DFT results

crystal; symmetry; system; functional; remark; result; experimental value
MgLa3Ce3Sn; P-4m2; +2% biaxial strain in the (110) plane; DFT-PBEsol; -; magnetic moment 0.34 μB per atom; -
FeAlGe; P4/nmm; -; SevenNet-0 (machine-learned potential); -; bulk modulus 117 GPa; -
ordered NaZnSb₀.₅As₀.₅; P-4m2; -; DFT-r2SCAN; -; formation energy -0.32 eV per atom; -
ZrTa3Ga2; Fmm2; -; DFT-r2SCAN; -; volume 17.5 Å³ per atom; -
ordered Hf₀.₅Zr₀.₅O₂; Cmmm; +2.25% shear strain between [100] and [001]; MACE-MPA-0 (machine-learned potential); -; "energy relative to the unstrained cell 2.101 meV/atom; shear stress 2.296 GPa"; -
TiCo7; Fm-3m; -0.75% biaxial strain in the (001) plane; DFT (LDA); -; theoretical band gap 0.00 eV; -
VHg; Pm-3m; -; DFT-r2SCAN; "not the ground state; doubtful"; energy relative to the P21/m structure 71.38 meV/atom; -
scheelite-type lutetium orthovanadate; -; -; PET-MAD-S 1.6 (machine-learned potential); -; volume 11.3 Å³ per atom; LuVO4 (I41/amd): volume 12.80 Å³/atom (298 K, diffraction)